Computed values

* Sn3Se4 (C2/m): rVV10 (remark: doubtful: it includes the strain energy of another functional's geometry) enthalpy of formation -0.35 eV/atom
* ZrSi2Ge (I4/mmm): rev-vdW-DF2 cell volume per atom 16.9 A^3/atom
* RbTaSCl4 (C2): rVV10 (remark: without LO-TO splitting) highest optical phonon frequency at Γ 471 cm^-1
* Mg2ScCu (F-43m), lattice parameters set to Mg2ScPd values: DFT (r2SCAN) dimensionless electron–phonon coupling λel-ph 0.258, electronic mean free path ℓ at 300 K 8.429 nm
* Ba2MgInAu4Zn4 (C2/m): optB88-vdW (remark: doubtful: it includes the strain energy of another functional's geometry) enthalpy of formation -0.51 eV/atom
* Ca2PdAuP2 (P-6m2): vdW-DF-cx enthalpy of formation -0.98 eV/atom
* PtSe (R3m), +2% biaxial strain parallel to (0001): PET-OMAD-S (machine-learned potential) cell volume per atom 19.2 A^3/atom
* MoTaSe4 (P-6m2), lattice parameters set to MoVSe4 values: vdW-DF-C09 average DOS within approximately ±0.2 eV of the Fermi level 0.451 states/eV per atom
* Cu3PO4 (cuprous phosphate) (P-3m1): r²SCAN+D3(BJ) electron effective mass 0.82 m₀
* CaBeSbH (P3m1): DFT-PBEsol C33 82.83 GPa, C44 40.58 GPa, νH 0.193, polycrystalline P-wave velocity 5.169 km s⁻¹, transverse sound velocity vt of the polycrystalline aggregate 3.189 km s⁻¹, θD from the mean sound velocity 410.0 K
* Pb2CGe (R3m): DFT-PBEsol calculated band gap 0.00 eV
* Zn2In3GaO8 (R-3m): DFT-PBEsol C33 261.0 GPa, C44 59.53 GPa, νH 0.319, polycrystalline P-wave velocity 6.041 km s⁻¹, transverse sound velocity vt of the polycrystalline aggregate 3.117 km s⁻¹, θD from the mean sound velocity 452.5 K
* HfTaNbC3 (Imm2), uniaxial [100] strain of -1.5%: r²SCAN+D3(BJ) calculated band gap 0.00 eV
* Cd3Be3Se5Te (P3m1): PET-MAD-S 1.6 (machine-learned potential) bulk modulus K 54 GPa
* Sc3Ru2Ni (Cmmm): DFT (r2SCAN) electron-phonon resistivity at 300 K 6.5 uOhm cm
* Sc2N (P63mc): PET-MAD-S 1.6 (machine-learned potential) enthalpy of formation -1.43 eV/atom
* Ag2PbI4 (C2/m): GFN1-xTB (tight binding) (remark: doubtful: it relaxed to a cell whose proportions differ from the given one's by over 8%) transverse sound velocity vt of the polycrystalline aggregate 1.131 km s⁻¹, θD from the mean sound velocity 114.2 K
* Sn2GaO (R3m): HISS calculated band gap 0.00 eV
* CaAuSb (P63mc), uniaxial [1-100] strain of +1.2%: hybrid DFT (HSE06) cell volume per atom 25.2 A^3/atom; vs measured: unstrained CaAuSb (P63/mmc): volume = 23.85 Å³/atom (diffraction)
* spinel trihafnium tetranitride: DFT-PBEsol cell volume per atom 13.0 A^3/atom; vs measured: Hf3N4 (I-43d): volume = 10.75 Å³/atom (diffraction)
* CdSiN2 (I-42d), +2.4% biaxial strain in the (001) plane: DFT-PBEsol εs 12.2
* AlB2-type zirconium boride, -1% biaxial strain parallel to (10-10): hybrid DFT (HSE06) calculated band gap 0.00 eV
* CdZnPb2Sb4 (I-4): PET-OMAD-S (machine-learned potential) enthalpy of formation 0.11 eV/atom
* HgCd3Se3Te (P3m1): r²SCAN+rVV10 enthalpy of formation -0.55 eV/atom
* Ti2MoSi2 (C2/m), on the lattice of Ti2MoAl2: DFT (r2SCAN) mean distance to the closest neighbouring atom 2.623 Å, average nearest-neighbor distance at the 12-coordinate Si site 2.788 Å
* Ge3S5Se (Cm), +2% biaxial strain parallel to (001): DSH calculated lowest direct band-gap energy E_dir 1.317 eV
* AgCuMgSiSe4 (I-4): PET-OMat-S (machine-learned potential) bulk modulus K 55 GPa
* Sc4AlN5 (Immm): OFR2 (remark: doubtful: it includes the strain energy of another functional's geometry) enthalpy of formation -1.95 eV/atom
* Ba2MgIn3 (Cm), 1.5 GPa: DFT (r2SCAN) minimum optical phonon frequency ω_min at the Γ point (imaginary modes negative) 60.06 cm^-1
* FePt5 (Cmmm): PET-OMat-S (machine-learned potential) cell volume per atom 15.1 A^3/atom
* GaBAs2 (R3m), at 2.5 GPa: DFT-PBEsol minimum optical phonon frequency ω_min at the Γ point (imaginary modes negative) 78.73 cm^-1
* MgBi2ZrO6 (R-3): DFT (r2SCAN) enthalpy of formation -2.27 eV/atom